First-principles data

| Formula | Symmetry | System | Functional | Remark | Result | observed |
|---|---|---|---|---|---|---|
| α-MoO3 | Pnma | - | HSE06@PBE | - | calculated smallest direct gap 4.331 eV | MoO3 (orthorhombic alpha-MoO3, Pnma): smallest direct gap 3.2 eV (nanostructure, diffuse reflectance spectroscopy) |
| TaNbO5 | Pm | - | GW (G₀W₀@PBE) | - | calculated smallest direct gap 3.672 eV | - |
| LaY3Al8 | I-42d, No. 122 | - | DFT-PBE | - | density 4.113 g/cm³; mean distance to the nearest neighbour 2.938 Å; lattice constant a 7.944 Å; lattice constant c 15.90 Å | - |
| In3P2Sb | P3m1, No. 156 | - | DFT-PBEsol | - | bulk modulus 55 GPa | - |
| InAlCuO4 | R3m, No. 160 | - | hybrid DFT (HSE06) | - | magnetic moment 0.14 μB per atom | - |
| CaRuO2S | P4/mmm, No. 123 | - | WC | doubtful | magnetic moment 0.00 μB per atom | - |
| In2Ga3AlAs6 | Cm | - | DFT-PBEsol | - | lattice constant a 13.62 Å; lattice constant b 4.103 Å; lattice constant c 11.63 Å; density 5.171 g/cm³; mean distance to the nearest neighbour 2.477 Å; β of the conventional cell 115.3 ° | - |
| Ba2PbMoO6 | P4/mmm | - | MACE-MPA-0 (machine-learned potential) | without LO-TO splitting | highest zone-center phonon 552 cm⁻¹ | - |
| LiBSe2 | P3m1, No. 156 | - | MACE-MPA-0 (machine-learned potential) | without LO-TO splitting | highest zone-center phonon 655 cm⁻¹ | - |
| VPtSi | F-43m | at 16 GPa | DFT-PBE | - | lattice constant a 5.677 Å; density 9.952 g/cm³; mean distance to the nearest neighbour 2.458 Å; mean distance from the V site to its 4 nearest neighbours 2.458 Å | - |
| double perovskite LiLa2RuO6 | - | uniaxially strained by +1.5% along [010] | DFT-PBE | not the ground state | magnetic moment 0.30 μB per atom | - |
| zinc-blende cuprous iodide | - | biaxially strained by -1.5% in the (111) plane | PBEsol+D3 | - | volume 25.1 Å³ per atom | unstrained CuI (F-43m): volume 29.08 Å³/atom (diffraction) |
| BiSbTe3 | R3m | - | MACE-MPA-0+D3(BJ) (machine-learned potential) | - | formation energy -0.20 eV per atom | - |
| YScN2 | P4/mmm, No. 123 | uniaxially strained by -4.5% along [100] | DFT-PBE | - | energy relative to the unstrained cell 28.92 meV/atom; uniaxial stress, positive in tension -15.86 GPa | - |
| Sn2CGe | Pmn21, No. 31 | external pressure of 3 GPa | PET-OMat-S (machine-learned potential) | - | volume 21.4 Å³ per atom | - |
| PbSi3Ge4 | P3m1, No. 156 | - | GFN1-xTB (tight binding) | - | volume 25.5 Å³ per atom | - |
| CuPb2Sn2 | Ccc2 | on the lattice of AuPb2Sn2 | DFT (r2SCAN) | - | density of states within about 0.2 eV of the Fermi level 0.525 states/eV per atom | - |
| Tl3AsSe2S | Cm | +2.25% biaxial strain in the (001) plane | DFT (LDA) | doubtful: the gap is so narrow that the bands may be inverted | hole mass (harmonic mean over directions) 0.270 m_e | - |
| HfNbCr2Mo4 | P4/mmm, No. 123 | same cell size and shape as HfNbW2Mo4 | AM05 | doubtful: the average over energy may be far from the value at the Fermi level itself, and can even change the other way | density of states within about 0.2 eV of the Fermi level 0.753 states/eV per atom | - |
| In3PAsSb | Pm, No. 6 | - | MACE-MPA-0 (machine-learned potential) | - | lowest optical phonon at the zone centre (negative if imaginary) 34.27 cm⁻¹ | - |
| rock-salt germanium(II) sulfide | - | - | DFT-PBEsol | - | volume 19.0 Å³ per atom | GeS (Pnma): volume 20.54 Å³/atom (diffraction) |
| Fe3CoNi8 | P2/m, No. 10 | uniaxially strained by +1.5% along [001] | EAM (force field) | - | volume 11.2 Å³ per atom | - |
| ordered Sr0.5Ca0.5SnO3 | P4/mmm, No. 123 | - | DFT-PBEsol | - | bulk modulus 160 GPa | - |
| ScZnInO4 | R3m, No. 160 | sheared by +3% between the [0001] and [1-100] axes | PET-OMAD-S (machine-learned potential) | - | energy relative to the unstrained cell 1.807 meV/atom; shear stress 1.527 GPa | - |